{"compound": "SnMgGe2O4", "space_group": "I4mm, tetragonal", "method": "r2SCAN+rVV10", "mean atomic volume [Å³ per atom]": 15.0}
{"compound": "dehydroxylated pyrophyllite (Al2Si4O11)", "system": "+1.5% biaxial strain in the (001) plane", "experiment": "unstrained Al2Si4O11 (P-1): volume = 13.02 Å³/atom (diffraction)", "method": "r2SCAN+D3(BJ)", "mean atomic volume [Å³ per atom]": 13.2}
{"compound": "ordered Ta0.5Nb0.5W2", "space_group": "Cmm2, orthorhombic", "method": "DFT-PBEsol", "mean atomic volume [Å³ per atom]": 16.2}
{"compound": "chalcopyrite GaCuSe2", "system": "-0.8% uniaxial strain along [100]", "experiment": "unstrained GaCuSe2 (I-42d): volume = 21.76 Å³/atom (293 K, diffraction)", "method": "DFT-PBEsol", "mean atomic volume [Å³ per atom]": 21.4}
{"compound": "ordered Ge0.75Si0.25", "space_group": "Pmma, orthorhombic", "method": "DFT (r2SCAN)", "mean atomic volume [Å³ per atom]": 22.0}
{"compound": "GaBAsSb", "space_group": "Pmm2, orthorhombic", "method": "DFT-PBEsol", "mean atomic volume [Å³ per atom]": 20.3}
{"compound": "TiCu2BaO3Se", "space_group": "P1, triclinic", "method": "r2SCAN+D3(BJ)-ATM", "mean atomic volume [Å³ per atom]": 16.9}
{"compound": "Pb3ZnTe4", "space_group": "R3m, rhombohedral", "method": "DFT-PBEsol", "mean atomic volume [Å³ per atom]": 39.3}
{"compound": "2H-TaS2", "experiment": "volume = 19.18 Å³/atom (diffraction)", "method": "rev-vdW-DF2", "mean atomic volume [Å³ per atom]": 18.9}
{"compound": "Sc2PdZn", "space_group": "P4/mmm", "method": "PET-OMat-S (machine-learned potential)", "mean atomic volume [Å³ per atom]": 18.5}
{"compound": "TeSe2", "space_group": "C2, monoclinic", "system": "at 4 GPa", "method": "PET-OMat-S+D3(BJ) (machine-learned potential)", "mean atomic volume [Å³ per atom]": 23.9}
{"compound": "GaBa3O5", "space_group": "I4/mcm, tetragonal", "method": "DFT (r2SCAN)", "mean atomic volume [Å³ per atom]": 17.2}
{"compound": "Al2In4PSb5", "space_group": "P3m1, trigonal", "system": "-1.5% biaxial strain in the (0001) plane", "method": "DFT-PBEsol", "mean atomic volume [Å³ per atom]": 30.4}
{"compound": "Mn3Ge", "space_group": "Fm-3m, cubic", "method": "DFT (r2SCAN)", "mean atomic volume [Å³ per atom]": 14.0}
{"compound": "ZnAg2GeSe4", "space_group": "I-42m, tetragonal", "method": "rev-vdW-DF2", "mean atomic volume [Å³ per atom]": 25.6}
{"compound": "Zn2InY3", "space_group": "P4/mmm, tetragonal", "method": "DFT (r2SCAN)", "mean atomic volume [Å³ per atom]": 23.9}
{"compound": "Ni3In2Au", "space_group": "P6/mmm", "method": "MACE-MPA-0 (machine-learned potential)", "mean atomic volume [Å³ per atom]": 17.2}
{"compound": "AlBP2", "space_group": "P3m1, trigonal", "method": "DFT-PBEsol", "mean atomic volume [Å³ per atom]": 15.7}
{"compound": "orthorhombic NiGe", "space_group": "Pnma", "system": "-1% uniaxial strain along [001]", "experiment": "unstrained NiGe (Pnma): volume = 13.40 Å³/atom (diffraction)", "method": "r2SCAN+rVV10", "mean atomic volume [Å³ per atom]": 13.1}
{"compound": "RhMnTiGe", "space_group": "F-43m, cubic", "method": "DFT (r2SCAN)", "mean atomic volume [Å³ per atom]": 13.1}
{"compound": "ordered In0.25Ga0.75N", "space_group": "Amm2, orthorhombic", "method": "DFT-PBEsol", "mean atomic volume [Å³ per atom]": 12.4}
{"compound": "LaLi2NaSb2", "space_group": "P-3m1, trigonal", "method": "PET-OMat-S (machine-learned potential)", "mean atomic volume [Å³ per atom]": 24.8}
{"compound": "AgPd3", "space_group": "I4/mmm, tetragonal", "method": "WC", "mean atomic volume [Å³ per atom]": 15.1}
{"compound": "InCsF3", "space_group": "Fm-3m, cubic", "method": "DFT (r2SCAN)", "mean atomic volume [Å³ per atom]": 20.6}
{"compound": "SnZnAgNaS4", "space_group": "I-4, tetragonal", "method": "DFT (r2SCAN)", "mean atomic volume [Å³ per atom]": 23.7}
{"compound": "Pt2AuCu", "space_group": "P4mm", "method": "r2SCAN+rVV10", "mean atomic volume [Å³ per atom]": 14.8}
{"compound": "GaB3N4", "space_group": "P-43m", "method": "BEEF-vdW", "mean atomic volume [Å³ per atom]": 7.3}
{"compound": "Ge3C", "space_group": "R3m, rhombohedral", "system": "-0.75% uniaxial strain along [11-20]", "method": "PET-OMat-S (machine-learned potential)", "mean atomic volume [Å³ per atom]": 17.6}
{"compound": "Cd3BeS2Se2", "space_group": "R3m, rhombohedral", "system": "+0.5% biaxial strain in the (10-10) plane", "method": "r2SCAN+rVV10", "mean atomic volume [Å³ per atom]": 23.9}
{"compound": "ordered Hf0.5Zr0.5O2", "space_group": "Pmn21, orthorhombic", "system": "+3% uniaxial strain along [100]", "method": "DFT-PBEsol", "mean atomic volume [Å³ per atom]": 10.0}
{"compound": "Zn2OS", "space_group": "I-42d, tetragonal", "system": "-3.6% biaxial strain in the (100) plane", "method": "DFT-PBEsol", "mean atomic volume [Å³ per atom]": 14.7}
{"compound": "Si5C3Ge2", "space_group": "I-4m2", "system": "+0.8% biaxial strain in the (001) plane", "method": "PET-OMAD-S (machine-learned potential)", "mean atomic volume [Å³ per atom]": 13.9}